{"compound": "Ag5W3", "space_group": "Im-3m", "method": "EAM (force field)", "mean atomic volume [A^3/atom]": 16.7}
{"compound": "Na2PtC2", "space_group": "No. 164", "system": "(11-20)-oriented surface, 6.8 Å thick film", "method": "r2SCAN", "surface energy σ [J m-2]": 0.52}
{"compound": "nickel dibromide (NiBr2)", "system": "sulfur-on-bromine substitution (S_Br) in a sheet, 1-in-24 replacement", "method": "HSE06", "net spin magnetic moment per cell [μ_B]": 23}
{"compound": "germanium monotelluride (GeTe)", "system": "thin (11-20)-oriented layer, ~13 Å thick, outermost Ge replaced by Cd", "method": "rev-vdW-DF2", "electron affinity (EA) [eV]": 4.48}
{"compound": "HfZrCN", "space_group": "R3m", "system": "neutral Hf vacancy, 28-atom cell", "method": "PBEsol", "mean radial displacement of the defect's first coordination shell (positive outward) [Å]": 0.129, "maximum atomic displacement in the host lattice [Å]": 0.148}
{"compound": "ordered Sn1.5Ge0.5SiN4", "space_group": "No. 6", "system": "neutral antisite tin on the silicon sublattice (Sn_Si) (site 1 of 2), 28-atom cell, chemical potentials of the pure elements", "method": "SevenNet-0 (machine-learned potential)", "E_form [eV]": 3.40}
{"compound": "quartz (silicon dioxide)", "space_group": "No. 154", "system": "hydrogen-on-oxygen substitution (H_O), 1-in-18 replacement", "method": "LAK", "net spin magnetic moment per cell [μ_B]": 1, "maximum atom-resolved spin moment [μ_B]": 0.287}
{"compound": "GeSi3", "space_group": "P3m1", "system": "P substituting for Ge (site 3 of 3), 1 in 9", "method": "r2SCAN", "length of lattice vector a [Å]": 3.863, "c [Å]": 19.07, "average of the 4 shortest interatomic distances from the doping site [Å]": 2.334, "relative variation of the volume per atom [%]": -0.682}
{"compound": "copper indium ditelluride (CuInTe2)", "space_group": "No. 12", "method": "PBE", "mean atomic volume [A^3/atom]": 25.2, "experiment": "CuInTe2 (I-42d): volume 29.33 Å³/atom (diffraction)"}
{"compound": "ZrVS2Se2", "space_group": "No. 6", "system": "2D slab, 1-layer", "method": "PBE+D3(BJ)", "heat of formation [eV atom⁻¹]": -0.99}
{"compound": "RhPt", "space_group": "No. 166", "system": "neutral oxygen interstitial (O_i), 32-atom supercell, Pt-rich conditions", "method": "optB88-vdW", "remark": "doubtful: it includes the strain energy of another functional's geometry", "E_form [eV]": 2.68}
{"compound": "Li6CdTl5", "space_group": "No. 156", "system": "tin-on-thallium substitution (Sn_Tl) (site 5 of 5), 1-in-15 replacement", "method": "revTPSS", "density of states N(E) averaged over approximately E_F ± 0.4 eV [states/eV per atom]": 0.333}
{"compound": "trigonal tellurium", "system": "(0001)-oriented surface, 9.9 Å thick film", "method": "PBE", "E_vac − E_F [eV]": 4.47, "experiment": "Te (P3121): work function 4.7 eV (contact potential)"}
{"compound": "ordered PbS0.5Se0.5", "space_group": "No. 123", "system": "neutral antisite selenium on the lead sublattice (Se_Pb) (next to 4 S and 2 Se), 32-site supercell", "method": "PBEsol", "remark": "doubtful: the moment doesn't fit the electron count, so bands are partly filled on this k-mesh", "net spin magnetic moment per cell [μ_B]": 0.808, "maximum atom-resolved spin moment [μ_B]": 0.260}
{"compound": "Na4Li2ZnGa2", "space_group": "No. 8", "method": "PBEsol", "remark": "doubtful: the cell and its end members may not have kept one structure", "mixing energy relative to Na6ZnGa2 and Li6ZnGa2 in the C2/m structure [meV per atom]": 38.30}
{"compound": "BiSb3S2Te4", "space_group": "No. 8", "system": "(010)-oriented surface, 8.3 Å thick film", "method": "LDA", "surface energy σ [J m-2]": 0.41}